Calculated properties

Co<sub>2</sub>NiAs<sub>2</sub>O<sub>8</sub> (space group No. 14)
functional: PBE+U
V/N: 12.2 Å3/atom

CdMnO<sub>2</sub> (space group No. 166), at p = 15 GPa
functional: SevenNet-l3i5 (machine-learned potential)
V/N: 11.3 Å3/atom

rock salt strontium monotelluride, (001)-plane biaxial strain: +3%
functional: SevenNet-0 (machine-learned potential)
V/N: 39.8 Å3/atom

Ga<sub>3</sub>As<sub>2</sub>Bi (space group No. 119)
functional: PBEsol+D3
V/N: 25.2 Å3/atom

ZnSnN2 (space group P-4m2)
functional: PBE+D3
V/N: 13.9 Å3/atom

HfZrMo<sub>4</sub>N<sub>6</sub> (space group No. 146), (0001)-plane biaxial strain: -0.8%
functional: DFT (PBE)
V/N: 10.6 Å3/atom

Sr3PtCrO6 (space group C2/c)
functional: PBE+U
V/N: 14.4 Å3/atom

ordered GaSe<sub>0.5</sub>S<sub>0.5</sub> (space group No. 160)
functional: DFT-LDA
V/N: 21.9 Å3/atom

Sr<sub>2</sub>BiAsO<sub>6</sub> (space group No. 87)
functional: DFT (PBE)
V/N: 14.0 Å3/atom

KLiNb2O6 (space group R3), -1% biaxial strain in the (0001) plane
functional: MACE-MPA-0 (machine-learned potential)
V/N: 14.9 Å3/atom

orthorhombic perovskite barium metatitanate, under uniaxial strain of +2% in the [010] direction
functional: rigid-ion Morse (force field)
remark: doubtful
V/N: 12.9 Å3/atom
measured: unstrained BaTiO3 (Amm2): volume 12.85 Å³/atom (diffraction)

ZrOSe (space group I-4m2)
functional: SevenNet-0 (machine-learned potential)
V/N: 21.2 Å3/atom

TaNbO<sub>5</sub> (space group No. 31)
functional: DFT (PBEsol)
V/N: 13.8 Å3/atom

Mo<sub>3</sub>N<sub>2</sub> (space group No. 160)
functional: PET-OMat-S (machine-learned potential)
V/N: 11.3 Å3/atom

orthorhombic tridymite (silicon(IV) oxide) (space group No. 20)
functional: Vashishta (force field)
V/N: 14.4 Å3/atom
measured: volume 15.08 Å³/atom (diffraction)

Hf3P2S3 (space group P-62m)
functional: DFT (PBEsol)
V/N: 18.7 Å3/atom